DFT results

Within DFT (LDA), the cesium thallium indium iodide CsTlIn<sub>2</sub>I<sub>4</sub> (space group #10) (uniaxially strained by -1% along [010]) is found to have a theoretical band gap of 1.86 eV.
the scandium telluride Sc<sub>4</sub>Te<sub>3</sub> (space group #166) (at the lattice parameters of Sc<sub>4</sub>Se<sub>3</sub>) was studied in DFT-HSE06, where its theoretical band gap equals 0.00 eV.
Within DFT-HSE06, the calcium zinc bromide CaZnBr<sub>2</sub> (space group #166) is found to have a theoretical band gap of 2.95 eV.
Pd<sub>3</sub>Ag<sub>2</sub>Sn intermetallic (space group #10) was studied in DFT-r2SCAN, where its theoretical band gap equals 0.00 eV.
Mo3Ag (space group Pm-3n) was studied in DFT-HSE06, where its theoretical band gap equals 0.00 eV.
B2AsP (space group P3m1) (3 + 3 superlattice) was studied in DFT-HSE06, where its theoretical band gap equals 1.66 eV.
Within mBJ, delta-lithium aluminum oxide is found to have a theoretical band gap of 7.95 eV.
L12 TiAl3 (space group Pm-3m) (+0.5% uniaxial strain along [110]) was studied in revTPSS, where its theoretical band gap equals 0.00 eV. Experimentally, unstrained TiAl3 (phase not stated) has a band gap of 0 eV (metallic, no gap).
Within DFT-PBEsol, RhCu<sub>2</sub>Zn<sub>4</sub> intermetallic (space group #139) (at the lattice parameters of RhPt<sub>2</sub>Zn<sub>4</sub>) is found to have a theoretical band gap of 0.00 eV.
Cu2ZnSiS2Se2 (space group Fmm2) (at 4 GPa) was studied in DFT-HSE06, where its theoretical band gap equals 2.16 eV.
In<sub>2</sub>Mg intermetallic (space group #140) was studied in HSEsol, where its theoretical band gap equals 0.00 eV.
Within DFT (LDA), the barium lanthanum bismuth oxide Ba<sub>2</sub>LaBiO<sub>6</sub> (space group #12) is found to have a theoretical band gap of 2.21 eV. In the lab, Ba2LaBiO6 (C2/m) shows a band gap of 1.6 eV (optical absorption).
Within DFT-PBEsol, YbLu<sub>3</sub>Co<sub>8</sub> intermetallic (space group #115) is found to have a theoretical band gap of 0.00 eV.
beta-cuprous aluminate was studied in optPBE-vdW, where its theoretical band gap equals 0.62 eV.
the potassium thallium indium bromide KTl<sub>2</sub>InBr<sub>4</sub> (space group #10) ((100)-plane biaxial strain: -0.8%) was studied in optB88-vdW, where its theoretical band gap equals 1.91 eV.
Within HISS, Ti6AlInN2 (space group Fm-3m) is found to have a theoretical band gap of 0.00 eV.